Calculations on Co3 Ga2 Mn1 in P-3m1 (uniaxially strained by +2.4% along [1-100]) with r²SCAN yield a lattice parameter along the a axis of 4.089 Å, a lattice parameter c of 9.869 Å, a volumetric mass density of 8.782 g/cc, a mean NN distance of 2.429 Å, a shortest center-to-vertex distance in the Co coordination polyhedron of 2.401 Å and a first-shell Co bond distance (max.) of 2.917 Å.
Calculations on Al1 Hf1 La1 O5 in C2/c with DD-r2SCANH yield a calculated direct band gap of 6.186 eV and an optical transition energy (median) of 11.81 eV.
With r²SCAN, we obtain for La2CrAlO6 in P4/mmm (remark: not the ground state) a formation energy per atom of -3.37 eV atom⁻¹.
With r²SCAN, we obtain for Ag3 Au1 Ba2 Ge4 in P-4m2 a lattice parameter along the a axis of 4.623 Å, a lattice parameter c of 10.77 Å, a volumetric mass density of 7.830 g/cc, a mean NN distance of 2.849 Å, a shortest center-to-vertex distance in the Au coordination polyhedron of 2.676 Å and a first-shell Au bond distance (max.) of 2.676 Å.
Calculations on Au1 Er1 Zn4 in F-43m with GGA-PBEsol yield a formation energy per atom of -0.29 eV atom⁻¹.
With PET-OMAD-S (machine-learned potential), we obtain for Ca1 Cu1 Rb1 S2 in Cmme (remark: without LO-TO splitting) a highest Γ-point phonon frequency of 411 cm^-1.
With MS0, we obtain for F2 Fe1 S6 in P-1 (ferromagnetic configuration) a calculated band gap of 1.89 eV.
With r²SCAN, we obtain for Co1 Si1 Ta1 in Pnma a volume of 13.1 Å³ per atom.
Calculations on MgPd4Zn4 in I4/mmm with GGA-PBEsol yield a formation energy per atom of -0.44 eV atom⁻¹.
Calculations on Se2 Sn2 Ti1 Zr1 in P4mm with LAK yield a N(E) within ~0.2 eV of E<sub>F</sub> of 0.357 states/eV per atom.
With mTASK, we obtain for C6 Cu3 Li1 Na2 in R32 a calculated band gap of 2.41 eV.
Calculations on Hg1 Mg5 S4 Se2 in P3m1 with MGGAC yield an optical absorption threshold at 10 per micron of 4.222 eV, an optical reflectivity at a wavelength of 589 nm of 13.84 %, a 589 nm refractive index of 2.184, a k (589 nm) of 0.001, a 193 nm refractive index of 2.900 and a k (193 nm) of 0.868.
Calculations on CaOsPtSi2 in I-4m2 with TM yield a N(E) within ~0.2 eV of E<sub>F</sub> of 0.310 states/eV per atom.
With GGA-PBEsol, we obtain for Ge1 Mg1 O3 in R3 (under biaxial strain of -1.2% in the (0001) plane) a m<sub>e</sub>* of 0.32 m₀.
Experiment gives HfS3 (monoclinic ZrSe3-type, P21/m) a smallest direct gap of 2.3 eV (nanostructure, UV-vis-NIR absorption). With GLLB-SC, we obtain for HfS3 in P21/m (-3% uniaxial strain along [100]) a calculated direct band gap of 2.098 eV.
Calculations on stannite-type CuMn<sub>2</sub>InSe<sub>4</sub> (uniaxially strained by -1% along [110]) with PBEsol+DMFT yield a maximum long-time d-shell magnetic moment in the paramagnetic phase of 4.807 μ_B and a highest instantaneous on-site magnetic moment of the d electrons of 4.828 μ_B.
With OFR2, we obtain for Al1 Fe3 Mo2 in P4/mmm a net magnetization of 0.40 μB per atom.
With PET-OMat-S (machine-learned potential), we obtain for Al2 Ru1 in I4/mmm (under biaxial strain of -1.5% in the (100) plane) a volume of 13.8 Å³ per atom.
Calculations on CoPSiO in Pmc21 with PBEsol+DMFT yield a maximum long-time d-shell magnetic moment in the paramagnetic phase of 1.494 μ_B and a highest instantaneous on-site magnetic moment of the d electrons of 1.754 μ_B.
Calculations on C1 La1 O1 in C2/m with r²SCAN (remark: doubtful) yield a m<sub>e</sub>* of 1.47 m₀.
With PET-OMat-S (machine-learned potential), we obtain for Ba2 Pb1 Te3 in P-3m1 an elastic stiffness coefficient c<sub>44</sub> of 25.99 GPa, a Poisson's ratio (Hill) of 0.266, a longitudinal wave speed c<sub>L</sub> in a polycrystal of 3.051 km/s, a transverse elastic wave velocity in the polycrystal of 1.722 km/s and an elastic Debye temperature θ<sub>D</sub> of 164.8 K.
With PET-OMat-S (machine-learned potential), we obtain for Si4 Ta1 Ti2 Zr1 in Pmmm a lowest Γ-point phonon frequency excluding acoustic modes (imaginary reported as negative) of -77.41 cm^-1.
Calculations on C<sub>10</sub>H<sub>10</sub>Br<sub>4</sub> in P2<sub>1</sub>/c with HISS yield a calculated direct band gap of 4.354 eV.
Calculations on Co3 Rh1 in P-6m2 with PET-OMat-S (machine-learned potential) yield a volume of 11.8 Å³ per atom.
Calculations on TaNi4 in I4/m with MACE-MPA-0 (machine-learned potential) yield a lowest Γ-point phonon frequency excluding acoustic modes (imaginary reported as negative) of 131.6 cm^-1.
With r²SCAN, we obtain for AuAgCl6 in P312 (+0.75% biaxial strain in the (0001) plane) a volume of 23.8 Å³ per atom.
With PET-MAD-S 1.6 (machine-learned potential), we obtain for Ge2 S2 Sn1 Te1 in P3m1 a G<sub>VRH</sub> of 18.94 GPa, an aggregate Young's modulus Y (VRH) of 46.42 GPa, an elastic stiffness coefficient c<sub>11</sub> of 76.30 GPa, an elastic stiffness coefficient c<sub>12</sub> of 23.13 GPa, an elastic stiffness coefficient c<sub>13</sub> of 21.85 GPa and an elastic stiffness coefficient c<sub>33</sub> of 22.10 GPa.
Calculations on Al4 Ga3 Nb1 in I4/mmm with GGA-PBEsol yield a N(E) within ~0.2 eV of E<sub>F</sub> of 0.369 states/eV per atom.
With r2SCAN+rVV10, we obtain for Br6 Hf1 Ru1 in P-31m a volume of 28.4 Å³ per atom.
With r²SCAN, we obtain for InGa2NAsP in Cm a ΔE relative to the Pm ordered structure (67% unlike pairs) of 5.632 meV per atom.
Calculations on Hf7 N4 Ta1 in P3m1 with HSE12s yield a N(E) within ~0.4 eV of E<sub>F</sub> of 0.436 states/eV per atom.
With GAM, we obtain for Al4 As1 Bi6 In3 in R3m (+1.6% [0001] uniaxial strain, lateral dimensions fixed) a calculated band gap of 0.00 eV.